[GGA-PBEsol] HgTe (mercury telluride) (P3_221), under biaxial strain of -1% in the (0001) plane: energy relative to the unstrained structure = 0.821 meV per atom, average of the two in-plane principal stresses (tension taken as positive) = -0.531 GPa
[r²SCAN] YScGaN3 (P3m1), on the lattice of YScInN3: computed smallest direct gap = 2.221 eV
[B3PW91] SnGeS2 (Cm) (remark: doubtful: the step to a band edge, which was taken from another method's bands, may not hold here): computed smallest direct gap = 0.167 eV
[GGA-PBEsol] Ru2RhNi (P3m1): DOS near EF (about ±0.2 eV) = 1.246 states/eV per atom
[GGA-PBE] Ga2B2N3P (Cm), constrained to the Al2B2N3P lattice: mh* (harmonic average over directions) = 0.472 m₀
[GGA-PBEsol] ScCo6InN2 (P4/mmm): computed band gap = 0.00 eV
[WC] Al2O3 (alumina) (R-3) (remark: doubtful: it includes the strain energy of another functional's geometry): relative total energy (C2/m phase taken as zero) = 40.17 meV per atom
[DFT-LDA] WSe2 (tungsten diselenide), 2D sheet, constrained to the WS2 lattice: mh* (harmonic average over directions) = 0.524 m₀
[HSE06@PBE] NaBiF4 (R-3m): computed band gap = 5.98 eV
[MACE-MPA-0 (machine-learned potential)] GdH3O3 (P6_3/m), under biaxial strain of -0.5% in the (0001) plane: mean atomic volume = 9.1 Å3/atom; vs measured: unstrained GdH3O3 (P63/m): volume = 9.00 Å³/atom (diffraction)
[SevenNet-l3i5 (machine-learned potential)] Cs2AuBiBr6 (P4/mmm), at 4 GPa: mean atomic volume = 33.5 Å3/atom
[r²SCAN] ZnSnO3 (C2/m) (remark: doubtful: it includes the strain energy of another functional's geometry): formation energy per atom = -1.76 eV per atom
[GGA-PBE] WGeNi (I4mm): density ρ = 12.41 g/cm3, average distance from each atom to its closest neighbor = 2.602 Å, unit-cell parameter a = 2.775 Å, lattice parameter c = 10.95 Å, average distance from the Ni site to its 10 nearest neighbors = 2.644 Å
[PET-OMat-S (machine-learned potential)] Pd2GeSi (Pmn2_1): lowest zone-centre optic mode frequency (negative when imaginary) = 82.65 cm⁻¹
[PBE+U] LiEu4B3N6 (Im-3m): maximum spin magnetic moment on a single atom = 6.720 μB
[rev-vdW-DF2] W2SSe3 (P-6m2): relative energy vs. P3m1 ordering = 1.015 meV per atom
[r²SCAN] BaCaHf2O6 (P4/mmm): effective mass of electrons = 0.48 m₀
[GGA-PBEsol] Fe3PtNi (P4mm), ε = +2.4% along [001], all other strain components zero (remark: doubtful): net spin moment = 1.82 μ_B/atom
[HSE06@PBE] SnSi5 (P3m1): computed band gap = 0.63 eV
[optB86b-vdW] Hf2ZrS2Se4, sheet: mh* (harmonic average over directions) = 0.204 m₀
[DFT-LDA] Ga2NCl (Pmn2_1): mean atomic volume = 16.6 Å3/atom
[GGA-PBE] Er2Mn3Ge5 (Ibam): formation energy per atom = -0.42 eV per atom
[HSE] calcite-type scandium borate: computed band gap = 6.22 eV
[GGA-PBE] La2SSe2 (P-6m2), +2.4% biaxial strain in (10-10), no Poisson relaxation: computed band gap = 1.31 eV